Simulation summary

At the DFT (PBE) level, orthorhombic Au$_{2}$Ag (space group Cmcm) (biaxial ε$_{∥}$ = -0.5%, (001) plane) shows a volume of 17.8 Å³ per atom.
According to DFT-LDA, zinc-blende magnesium oxide has a volume of 11.6 Å³ per atom. In the lab, MgO (Fm-3m) shows a volume of 9.34 Å³/atom (diffraction).
At the DFT (PBE) level, γ-CuTi (at 8 GPa) shows a volume of 13.7 Å³ per atom. In experiments on CuTi (P4/nmm) at ambient pressure, the volume is 14.22 Å³/atom (diffraction).
At the DFT-LDA level, w-boron nitride (at 2 GPa) shows a volume of 5.8 Å³ per atom. Measurements on BN (F-43m) at ambient pressure find a volume of 5.91 Å³/atom (diffraction).
According to DFT (PBE), bcc indium has a volume of 28.0 Å³ per atom. As measured, In (I4/mmm) has a volume of 25.49 Å³/atom (diffraction).
At the PET-MAD-S 1.6 (machine-learned potential) level, Cs2SnCdCl6 (space group P4/mmm) (at 8 GPa) shows a volume of 26.3 Å³ per atom.
According to SevenNet-l3i5 (machine-learned potential), tetragonal MnO$_{2}$ (manganese dioxide) (space group P4$_{2}$nm) (biaxial ε$_{∥}$ = -1%, (001) plane) has a volume of 9.6 Å³ per atom. When unstrained MnO2 (P42/mnm) is measured, the volume is 9.25 Å³/atom (diffraction).
According to PET-MAD-S 1.6 (machine-learned potential), monoclinic ordered In$_{0.75}$Ga$_{0.25}$N (space group P2/m) has a volume of 11.8 Å³ per atom.
At the PBE+D3(BJ) level, AlVO2Se2 (space group P-6m2) (at 2 GPa) shows a volume of 14.1 Å³ per atom.
At the DFT (PBEsol) level, hexagonal YEuN$_{2}$ (space group P-6m2) (at 5 GPa) shows a volume of 16.7 Å³ per atom.
According to rigid-ion Morse (force field), hexagonal SrO (strontium oxide) (space group P6$_{3}$/mmc) (wurtzite input cell) has a volume of 21.0 Å³ per atom. As measured, SrO (Fm-3m) has a volume of 17.01 Å³/atom (diffraction).
According to r2SCAN meta-GGA, rhombohedral ordered NiGe$_{0.25}$Si$_{0.75}$ (space group R3) has a volume of 11.5 Å³ per atom.